Simulation summary

rhombohedral Ti2CSi (R-3m, no. 166), at 2 GPa; DFT-PBE; volume 13.0 Å3/atom
W2Mo (Fmmm), +0.75% uniaxial strain along [010]; DFT-PBEsol; volume 15.7 Å3/atom
rutile NbO2; PET-OMat-S (machine-learned potential); volume 12.3 Å3/atom; vs observed: NbO2 (I41/a): volume = 11.69 Å³/atom (diffraction)
monoclinic KInP2S7 (C2, no. 5), -1.5% biaxial strain in the (001) plane; PET-OMat-S (machine-learned potential); volume 26.4 Å3/atom; vs observed: unstrained KInP2S7 (C2): volume = 24.74 Å³/atom (diffraction)
hexagonal indium aluminum selenide (InAlSe3) (P63/mmc, no. 194); DFT-PBE (remark: doubtful); average DOS within approximately ±0.2 eV of the Fermi level 0.018 states/eV per atom
tetragonal SiO2 (I41/amd, no. 141), at 1.5 GPa; BKS (force field); enthalpy relative to the Fd-3m phase -255.5 meV atom⁻¹
monoclinic tantalum molybdenum nitride (TaMo5N6) (C2/m, no. 12), -1.2% uniaxial strain along [010]; PET-MAD-S 1.6 (machine-learned potential); volume 10.1 Å3/atom
VCrH (Cm); SCAN; average DOS within approximately ±0.2 eV of the Fermi level 0.516 states/eV per atom; Fermi velocity averaged over the Fermi surface 3.239 10⁵ m/s